InScYN$_{3}$ [P3m1], (0001) biaxial strain, ε = +3%
functional: GW (G0W0 from PBE)
calculated minimum vertical band gap: 2.559 eV

LaScO3 [Pnma], on the lattice of LaLuO3
functional: r²SCAN
calculated minimum vertical band gap: 4.370 eV
experiment: unstrained LaScO3 (Pnma): band gap 6.0 eV (onset of optical conductivity)

beta-sodium bisulfate, [100]–[010] shear strain: +2.4%
functional: GGA-PBE
elastic strain energy: 0.398 meV/atom
shear stress: 0.416 GPa

KNaSbNbO6 [Pmmm]
functional: SevenNet-l3i5 (machine-learned potential)
remark: without LO-TO splitting
highest phonon wavenumber at q = 0 (without LO–TO splitting): 830 cm⁻¹